Simulation summary

When the (553) surface of cubic Ni (Fm-3m) (unreconstructed, vicinal to (111)) is calculated with r2SCAN+rVV10 on rescaled PBEsol geometries (remark: not checked against measurements), the WF is 4.71 eV. Experiment gives Ni (Fm-3m) a work function of 5.22 eV.
When cleavage fracture along a (111) sheet of H_i defects in cubic Cu (Fm-3m) (2.01 H per nm² or 1 per 9 primitive cells of the plane, neutral cell, cut between atomic planes 2.06 Å apart, with H on the relaxed surface after cleaving) is calculated with DFT-r2SCAN, the WF (of the face with H) is 4.84 eV.
When one layer of pseudomorphic Cu on Pt(111) is calculated with DFT-PBEsol (remark: the added element's arrangement is assumed), the WF is 4.73 eV.
When cleavage through a sheet of Li on Ir sites in the (111) plane of Ir (Fm-3m) (3.91 Li per nm² or 1 per 4 primitive cells of the plane, neutral cell, cut between atomic planes 2.22 Å apart, with Li on the relaxed surface after cleaving) is calculated with DFT-r2SCAN, the WF (of the face with Li) is 5.03 eV.
When the (10-10) surface of hexagonal Y (P6_3/mmc) (16.0 Å slab, relaxed in the 1×1 cell, cut between atomic planes 2.13 Å apart) is calculated with DFT-r2SCAN (remark: a lower, probably false magnetic state was set aside), the WF is 3.40 eV. As measured, Y (hcp, P63/mmc) has a work function of 3.1 eV (polycrystal).
We ran RPBE on rescaled PBEsol geometries on the (7 11 9) free surface of cubic TiN (Fm-3m) (unreconstructed, vicinal to N-ended (111), second lowest-energy edge termination in PBEsol at midway chemical potentials, whose least coordinated atom is N with 2 neighbours, stoichiometric) (remark: not checked against measurements) and found that its WF is 6.41 eV.
When cleavage through a sheet of Re on Rh sites in the (111) plane of Rh (Fm-3m) (4.0 Re per nm² or 1 per 4 primitive cells of the plane, neutral cell, cut between atomic planes 2.19 Å apart, with Re on the relaxed surface after cleaving) is calculated with DFT-r2SCAN (remark: r2SCAN probably overstates the clean faces' magnetism), the WF (of the face with Re) is 5.23 eV.
We ran DFT-r2SCAN on decohesion at a (10-10) layer of sulfur atoms substituting for nitrogen in hexagonal TaN (P-6m2) (WC-type structure, 2.95 S per nm² or 1 per 4 primitive cells of the plane, neutral cell, cut between atomic planes 1.70 Å apart, with N outermost on one side and Ta on the other, with S on the relaxed surface after cleaving) (remark: r2SCAN probably overstates the clean faces' magnetism; the clean faces are a reconstruction, which may need heat to form) and found that its WF (of the face with S, on the side cut with N outermost) is 4.68 eV.
We ran DFT-r2SCAN on the (111) surface of cubic TiPt3 (Pm-3m) (L12 structure, 15.8 Å slab, relaxed in the 1×1 cell, cut between atomic planes 2.26 Å apart, with Pt and Ti outermost on both sides) and found that its WF is 5.26 eV. Measurements on it find a work function of 5.02 eV (single crystal, (111) face, ultraviolet photoelectron spectroscopy).
When decohesion at a (110) layer of aluminum atoms substituting for ruthenium in cubic AlRu (Pm-3m) (1.99 Al per nm² or 1 per 4 primitive cells of the plane, neutral cell, cut between atomic planes 2.11 Å apart, with Ru and Al outermost on both sides, with Al on the relaxed surface after cleaving) is calculated with DFT-r2SCAN (remark: r2SCAN probably overstates the clean faces' magnetism), the WF (of the face with Al) is 4.73 eV.